compound & symmetry & case & observed & theory & remark & result \\
\hline
CrVO$_3$ & R32, #155 & +2% (0001) biaxial strain & - & PBE+U & doubtful: the run may have ended in a false, metastable or unconverged electronic or spin state & largest local magnetic moment (spin contribution) 2.831 μB \\
NiAu$_2$InSn & P3m1, #156 & - & - & GGA-PBEsol & - & DOS within ~0.2 eV of E$_F$ 0.430 states/eV per atom \\
A-gadolinium oxide & - & - & Gd2O3 (Ia-3): highest zone-centre phonon = 569 cm⁻¹ (powder, Raman) & r²SCAN & without LO-TO splitting & top zone-centre optical mode 475 cm-1 \\
LiRh$_2$As & Fm$\bar{3}$m, #225 & at 3 gigapascals & - & PET-OMat-S (machine-learned potential) & - & min. optical phonon freq. at Γ (imag. as negative) 178.8 cm-1 \\